Simulation summary

TiNiAl2 (I4/mmm) was studied in BLYP, where its density of states within about 0.2 eV of the Fermi energy equals 1.028 states/eV per atom, its average electron speed at the Fermi level equals 2.218 10⁵ m/s, its spin polarization near the Fermi level equals 18.09 % and its largest local spin magnetic moment μ_spin equals 0.881 μB.
orthorhombic NbMo (Cmmm, #65) was studied in PBEsol, where its density of states within about 0.2 eV of the Fermi energy equals 0.634 states/eV per atom and its average electron speed at the Fermi level equals 7.562 10⁵ m/s.
Within PBEsol, orthorhombic Ni2GeSi (Pmn21, #31) is found to have a density of states within about 0.2 eV of the Fermi energy of 0.311 states/eV per atom.
β′-AgZn (Pm-3m, #221) was studied in WC, where its density of states within about 0.2 eV of the Fermi energy equals 0.244 states/eV per atom, its average electron speed at the Fermi level equals 14.63 10⁵ m/s, its Hill shear modulus equals 26.26 GPa, its Young's modulus (Voigt–Reuss–Hill average) equals 73.17 GPa, its elastic stiffness c11 equals 121.3 GPa and its elastic stiffness c12 equals 110.5 GPa. Measurements on it find a C11 of 101.9 GPa (ultrasonic pulse-echo data of Matsuo 1980).
cubic titanium monoantimonide (F-43m, #216) was studied in PBEsol, where its density of states within about 0.2 eV of the Fermi energy equals 1.436 states/eV per atom, its average electron speed at the Fermi level equals 2.079 10⁵ m/s and its ΔE relative to P63/mmc equals 822.9 meV/atom.
Within r2SCAN, Ti2CoCu (P4/mmm) (+2% uniaxial strain along [100], other dimensions held) is found to have a density of states within about 0.2 eV of the Fermi energy of 1.091 states/eV per atom, an average electron speed at the Fermi level of 2.540 10⁵ m/s, an energy relative to the unstrained structure of 4.085 meV/atom and a σ (uniaxial, tension positive) of 4.743 GPa.
tetragonal HfZr2Nb2N5 (I4mm, #107) (same cell size and shape as HfTa2Nb2N5) was studied in PBEsol, where its density of states within about 0.2 eV of the Fermi energy equals 0.316 states/eV per atom.
Within r2SCAN, trigonal Y2PTe2Se (P-3m1, #164) (same cell size and shape as Y2PTe2S) is found to have a density of states within about 0.2 eV of the Fermi energy of 1.053 states/eV per atom.
cubic Cu2AuIn (F-43m, #216) (under an applied pressure of 16 GPa) was studied in PBEsol, where its density of states within about 0.2 eV of the Fermi energy equals 0.246 states/eV per atom and its average electron speed at the Fermi level equals 13.26 10⁵ m/s.
hexagonal close-packed silver (+2.4% biaxial (10-10) strain at constant perpendicular cell length) was studied in PBEsol, where its density of states within about 0.2 eV of the Fermi energy equals 0.292 states/eV per atom, its average electron speed at the Fermi level equals 13.09 10⁵ m/s, its energy relative to the unstrained structure equals 14.55 meV/atom and its half-trace of the in-plane stress tensor (compression negative) equals 5.420 GPa.
Sb (Pm-3m) was studied in PW91, where its density of states within about 0.2 eV of the Fermi energy equals 0.504 states/eV per atom and its average electron speed at the Fermi level equals 15.55 10⁵ m/s.
monoclinic Fe2SSe (P21/m, #11) (-1% axial strain in the [100] direction) was studied in PBE (remark: doubtful), where its density of states within about 0.2 eV of the Fermi energy equals 0.432 states/eV per atom.